Crystal  Symmetry  System  lab value  Theory  Remark  Result
PdPtNi6  Pmm2  spins ferromagnetic  -  DFT-PBEsol  -  density of states within about 0.2 eV of the Fermi energy 1.827 states/eV per atom; spin polarisation of the electronic states near the Fermi level -78.66 %; maximum local spin moment 0.707 Bohr magnetons
Ba2ZnOsO6  Fm-3m  at 3 GPa  -  DFT-PBEsol  -  density of states within about 0.2 eV of the Fermi energy 0.480 states/eV per atom; spin polarisation of the electronic states near the Fermi level 79.80 %; maximum local spin moment 0.778 Bohr magnetons
hexagonal gallium(II) telluride  -  -  -  DFT (LDA)  -  density of states within about 0.2 eV of the Fermi energy 0.019 states/eV per atom
tantalum mononitride (TaN)  Fm-3m, no. 225  at the lattice parameters of ZrN  unstrained TaN (hexagonal): Young's modulus 590 GPa  DFT (LDA)  -  density of states within about 0.2 eV of the Fermi energy 0.428 states/eV per atom; Fermi velocity averaged over the Fermi surface 9.342 10⁵ m/s; modulus of rigidity (Hill average) 68.90 GPa; Young's modulus (Voigt–Reuss–Hill average) 185.0 GPa; elastic stiffness constant C<sub>11</sub> 396.7 GPa; elastic stiffness constant C<sub>12</sub> 95.30 GPa
Ru<sub>2</sub>PtNi  P3m1, no. 156  under biaxial strain of -0.5% in the (0001) plane  -  optB88-vdW  doubtful: the average over energy may be far from the value at the Fermi level itself, and can even change the other way  density of states within about 0.2 eV of the Fermi energy 1.345 states/eV per atom
Hf<sub>3</sub>Zr<sub>4</sub>Sn  Pmm2, no. 25  -  -  DFT-PBE  -  density of states within about 0.2 eV of the Fermi energy 0.970 states/eV per atom
CrMnCl<sub>6</sub>  R3, no. 146  -  -  rev-vdW-DF2  -  density of states within about 0.2 eV of the Fermi energy 0.668 states/eV per atom; spin polarisation of the electronic states near the Fermi level 99.98 %; maximum local spin moment 3.591 Bohr magnetons
W<sub>3</sub>GeSi<sub>5</sub>  Fmm2, no. 42  at 8 GPa  -  DFT (r2SCAN)  doubtful: the average over energy may be far from the value at the Fermi level itself, and can even change the other way  density of states within about 0.2 eV of the Fermi energy 0.069 states/eV per atom
P<sub>5</sub>Br<sub>2</sub>  R-3m, no. 166  -  -  SCAN  -  density of states within about 0.2 eV of the Fermi energy 0.377 states/eV per atom
Ba2CoWO6  Fm-3m  -1.5% biaxial strain in the (001) plane  Ba2CoWO6 (Fm-3m): ordered moment 2 μB (for Co, at 2 K, by neutron diffraction, on a powder)  DFT-PBEsol  -  density of states within about 0.2 eV of the Fermi energy 0.439 states/eV per atom; spin polarisation of the electronic states near the Fermi level -98.63 %; maximum local spin moment 2.583 Bohr magnetons; elastic strain energy 3.556 meV atom⁻¹; mean in-plane stress (negative in compression) -3.107 GPa
CrCoBr4  Cmmm  at 2 GPa  -  DFT (r2SCAN)  -  density of states within about 0.2 eV of the Fermi energy 0.611 states/eV per atom; spin polarisation of the electronic states near the Fermi level 100 %; maximum local spin moment 3.234 Bohr magnetons
Ge<sub>2</sub>SiC  P3m1, no. 156  at 16 GPa  -  DFT (r2SCAN)  doubtful  density of states within about 0.2 eV of the Fermi energy 0.244 states/eV per atom
ordered Sn<sub>0.5</sub>Si<sub>1.5</sub>GeC  Amm2, no. 38  at 3 GPa  -  PBE+D3  -  density of states within about 0.2 eV of the Fermi energy 0.200 states/eV per atom
PdNiGe<sub>2</sub>  P2<sub>1</sub>/m, no. 11  -2.25% [010] uniaxial strain, lateral dimensions fixed  -  DFT-PBEsol  -  density of states within about 0.2 eV of the Fermi energy 0.346 states/eV per atom; stress along the uniaxial loading direction (positive for tension) -4.458 GPa
manganese monosulfide (MnS)  P6<sub>3</sub>/mmc, no. 194  -  -  DFT-PBE  doubtful  density of states within about 0.2 eV of the Fermi energy 0.064 states/eV per atom
GdGa<sub>3</sub>B<sub>3</sub>  R3m, no. 160  -  -  PW91  doubtful  density of states within about 0.2 eV of the Fermi energy 0.286 states/eV per atom; spin polarisation of the electronic states near the Fermi level 46.06 %